Calculations on MgFe4MoO8 [P-1] with r2SCAN+U yield a site magnetic moment (max.) of 3.74 Bohr magnetons, a saturation magnetisation μ_0M_s of 0.00 T and a FM stabilisation energy against the most favourable competing order of -158.5 meV per magnetic atom. Calculations on α-RbAlF4 [P4/mbm] with an optimally tuned hybrid with spin-orbit coupling yield a calculated Eg of 12.98 eV. When CaMn2O4 (Pbcm) is measured, the volume is 10.82 Å³/atom (20 K, diffraction). Calculations on CaMn2O4 [C2221] with r2SCAN+U+rVV10 yield a cell volume per atom of 10.7 Å³ per atom. Calculations on GdTaRu2 [Fm-3m] with r2SCAN yield a B0 of 185 GPa. With r2SCAN+U, we obtain for monoclinic Cs2LiNiF6 [C2/m, #12] a crystal density of 4.45 g/cm³ and an energy relative to the most stable decomposition products of 12 meV atom⁻¹. Calculations on monoclinic Al2CrV2O11 [Cm, #8] with r2SCAN yield a crystal density of 3.01 g/cm³, an energy relative to the most stable decomposition products of 17 meV atom⁻¹ and a cohesive energy (E_coh) of 5.75 eV/atom. With r2SCAN, we obtain for cubic Ba2NiSnO6 [Fm-3m, #225] an enthalpy of formation of -2.03 eV/atom. Calculations on monoclinic PbSn2Br6 [C2/m, #12] with HSE06 yield a calculated Eg of 2.94 eV. Calculations on trigonal Ac7CoN2 [P-3m1, #164] with r2SCAN yield an enthalpy of formation of -0.51 eV/atom. With r2SCAN, we obtain for Gd2Co5B4 [Fmmm] a total magnetic moment per atom of 1.24 μ_B/atom. Calculations on tetragonal CsLi2TaS4 [I-42m, #121] with r2SCAN+rVV10 yield a calculated Eg of 2.77 eV. Experimentally, CrF2 (P21/c) has an ordered moment of 3.6 μB (for Cr, give or take 0.2, at 1.9 K, by neutron diffraction, on a powder). Calculations on orthorhombic chromium(II) fluoride [Immm, #71] with r2SCAN+U (remark: the magnetic order is undecided) yield a site magnetic moment (max.) of 3.13 Bohr magnetons, a saturation magnetisation μ_0M_s of 0.00 T and a FM stabilisation energy against the most favourable competing order of 0.0 meV per magnetic atom. With r2SCAN, we obtain for orthorhombic Tl2HgF6 [Cmmm, #65] a B0 of 62 GPa. With PBE, we obtain for LiCoAl2 [Fm-3m] a total magnetic moment per atom of 0.00 μ_B/atom. Calculations on ThNiCu [P6/mmm] with r2SCAN yield a crystal density of 10.45 g/cm³, an energy relative to the most stable decomposition products of 14 meV atom⁻¹, a cohesive energy (E_coh) of 5.11 eV/atom and a DOS(EF) of 0.69 per eV per atom. With r2SCAN, we obtain for rhombohedral Be2P3O6F7 [R32, #155] a total magnetic moment per atom of 0.00 μ_B/atom. Calculations on hexagonal K3CuC4 [P6_3/mmc, #194] with r2SCAN yield a crystal density of 1.99 g/cm³, an energy relative to the most stable decomposition products of 238 meV atom⁻¹ and a cohesive energy (E_coh) of 4.40 eV/atom. With PBE, we obtain for cubic ScPt2Ag [Fm-3m, #225] a total magnetic moment per atom of 0.00 μ_B/atom. With r2SCAN, we obtain for tetragonal ThPa2U [I4/mmm, #139] a site magnetic moment (max.) of 2.23 Bohr magnetons, a saturation magnetisation μ_0M_s of 0.00 T, a magnitude of the spin polarization at the Fermi level of 0.0 % and a FM stabilisation energy against the most favourable competing order of -25 meV per magnetic atom. With r2SCAN, we obtain for tetragonal ZnMnN2 [I-42d, #122] a crystal density of 5.48 g/cm³, a cohesive energy (E_coh) of 3.79 eV/atom and a DOS(EF) of 0.347 per eV per atom. With HSE06, we obtain for cubic perovskite KMgBr3 an enthalpy of formation of -1.70 eV/atom. With r2SCAN+rVV10, we obtain for tetragonal AgCa2YSe4 [I4/mmm, #139] a cell volume per atom of 24.8 Å³ per atom. Calculations on ScVNi2Sb2 [I-42d] with r2SCAN yield a site magnetic moment (max.) of 1.99 Bohr magnetons, a saturation magnetisation μ_0M_s of 0.22 T, a magnitude of the spin polarization at the Fermi level of 100 % and a FM stabilisation energy against the most favourable competing order of 37.2 meV per magnetic atom. Calculations on hexagonal LuIr3 [P6_3/mmc, #194] with PBE yield a total magnetic moment per atom of 0.00 μ_B/atom. Calculations on CNS2F5 [P-1] with r2SCAN+D4 yield a calculated minimum direct band gap of 3.62 eV. With r2SCAN, we obtain for LuNi2IrB2 [Cmmm] a B0 of 227 GPa. Calculations on tetragonal K3TlO2 [P-4m2, #115] with r2SCAN yield a cell volume per atom of 22.2 Å³ per atom. Experiment gives NiFeVO4 (spinel, Fd-3m) a saturation moment per atom of 0.1 μB. With HSE06, we obtain for orthorhombic NiFeVO4 [Imma, #74] a total magnetic moment per atom of 0.14 μ_B/atom. Calculations on Fe6C [C2/m] with r2SCAN yield a site magnetic moment (max.) of 2.54 Bohr magnetons, a saturation magnetisation μ_0M_s of 2.28 T and a magnitude of the spin polarization at the Fermi level of 10 %. Calculations on monoclinic cesium tetraiodomercurate [P2_1/m, #11] with PBE yield a crystal density of 4.27 g/cm³, an energy relative to the most stable decomposition products of -8 meV atom⁻¹ and a cohesive energy (E_coh) of 2.05 eV/atom. With r2SCAN, we obtain for trigonal Pd6Cu2B [P-3m1, #164] a shear modulus G of 35 GPa and a tensile modulus of 98 GPa. Calculations on hexagonal BaCdPb [P6_3mc, #186] with r2SCAN yield an enthalpy of formation of -0.61 eV/atom.